Simulation summary

| Crystal | Symmetry | Case | Method | Remark | Result | observed |
|---|---|---|---|---|---|---|
| AlIn2Ga3N6 | Cm | +1% uniaxial strain along [100] | PET-OMAD-S (machine-learned potential) | - | volume 12.6 Å³ per atom | - |
| Sn3Se4Te2 | P-3m1 | - | DFT-LDA | - | density of states within about 0.2 eV of the Fermi level 0.291 states/eV per atom | - |
| GeSSe | P3m1 | [1-100] axis strained uniaxially by +1% | PBE+D3(BJ) | - | lattice constant a 3.537 Å; lattice constant c 5.827 Å; density 4.863 g/cm³; mean distance to the nearest neighbour 2.479 Å; shortest distance from Ge to its first shell of neighbours 2.451 Å; longest distance from Ge to its first shell of neighbours 2.546 Å | unstrained GeSSe (β): density 3.6 g/cm³ (phase obtained by shock compression) |
| Al2NP | P3m1 | -2% (0001) biaxial strain | PET-MAD-S 1.6 (machine-learned potential) | - | lowest optical phonon at the zone centre (negative if imaginary) 169.6 cm⁻¹ | - |
| RbNaBeF4 | P63 | - | r2SCAN meta-GGA | - | calculated smallest direct gap 7.109 eV | - |
| ordered Ta0.5Nb0.5O2 | P2_1/c | +3.6% (100) biaxial strain | DFT (PBEsol) | - | density of states within about 0.4 eV of the Fermi level 0.413 states/eV per atom; energy relative to the unstrained cell 36.26 meV/atom; mean in-plane stress, positive in tension 14.17 GPa | - |
| ordered Sn0.5Si0.5C | R3m | - | PET-OMat-S (machine-learned potential) | - | formation energy 0.40 eV per atom | - |
| LiBiPb2O6 | R3 | - | PET-MAD-S 1.6 (machine-learned potential) | - | volume 14.0 Å³ per atom | - |
| CeNi4Si | Cmmm | +0.75% (001) biaxial strain | SevenNet-l3i5 (machine-learned potential) | - | volume 13.9 Å³ per atom | - |
| TiTaRuCo | P4mm | - | SCAN | - | net magnetic moment 0.44 μB per atom | - |
| LiZnPS4 | I-4 | at 1 gigapascals | DFT (PBEsol) | - | calculated band gap 2.55 eV | LiZnPS4 (I-4) at ambient pressure: band gap 3.38 eV (powder, optical gap) |
| Ti3B2Si | P63/mmc | +1.6% biaxial strain in the (0001) plane, other dimensions held | CHGNet 0.3.0 (machine-learned potential) | - | energy relative to the unstrained cell 5.889 meV/atom; mean in-plane stress, positive in tension 4.537 GPa | - |
| Ge2BiSbTe5 | R3m | - | r²SCAN+rVV10 | - | calculated smallest direct gap 0.289 eV | - |
| Zn3S2Te | P3m1 | - | Stillinger-Weber (force field) | without LO-TO splitting | highest zone-center phonon frequency 445 cm⁻¹ | - |
| 3R-CuInO2 | - | - | WC | - | calculated band gap 0.38 eV | - |
| Zn2InSc3O8 | R-3m | - | DFT (PBE) | doubtful | hole mass (harmonic mean over directions) 1.648 m_e | - |
| KI | Pm-3m | - | DFT (PBE) | without LO-TO splitting | highest zone-center phonon frequency 64 cm⁻¹ | KI (Fm-3m): highest zone-centre phonon 101 cm⁻¹ (film, far-infrared transmission) |
| InY2AlN4 | P-4m2 | +1% uniaxial strain along [100], other dimensions held | DFT (PBE) | - | calculated band gap 0.16 eV | - |
| In2Ge2O7 | Fd-3m | - | DFT-LDA | - | volume 10.3 Å³ per atom | In2Ge2O7 (C2/m): volume 12.73 Å³/atom (300 K, diffraction) |
| WRe3O12 | Pmm2 | - | r²SCAN+rVV10 | doubtful: it includes the strain energy of another functional's geometry | formation energy -1.76 eV per atom | - |
| NbW2MoSe8 | P-6m2 | - | DFT (PBE) | - | calculated band gap 0.00 eV | - |
| NaFeN | P6_3mc | +0.5% (10-10) biaxial strain | DFT (PBE) | - | lattice constant c 9.922 Å; density 3.959 g/cm³; mean distance to the nearest neighbour 2.066 Å; shortest distance from Fe to its first shell of neighbours 1.797 Å; longest distance from Fe to its first shell of neighbours 1.800 Å; strain normal to the (10-10) plane -0.345 % | - |
| NiZnGa2 | P-3m1 | at 2 GPa | DFT (PBEsol) | - | change in volume -2.112 % | - |
| phoenicochroite (CrPb2O5) | - | [100] axis strained uniaxially by -0.8% | r2SCAN meta-GGA | without LO-TO splitting | highest zone-center phonon frequency 908 cm⁻¹ | - |